DFT results

[r2SCAN] ScNi₆AsP₃ (P6̄m2), -1.2% uniaxial strain along [0001]: density of states within about 0.4 eV of the Fermi level = 0.516 states/eV per atom
[PET-OMat-S (machine-learned potential)] Ca2AlNbS6 (R3) (remark: without LO-TO splitting): highest zone-center phonon frequency = 364 cm⁻¹
[RPBE] C14 TaMn₂: formation energy = -0.19 eV per atom [expt.: formation enthalpy = -43 kJ/mol (give or take 0.026, by direct synthesis calorimetry)]
[MACE-MPA-0 (machine-learned potential)] EuTiO3 (I4/mcm), -1.2% biaxial strain in the (001) plane: volume = 12.0 Å³ per atom [expt.: unstrained EuTiO3 (Pm-3m): volume = 11.91 Å³/atom (diffraction)]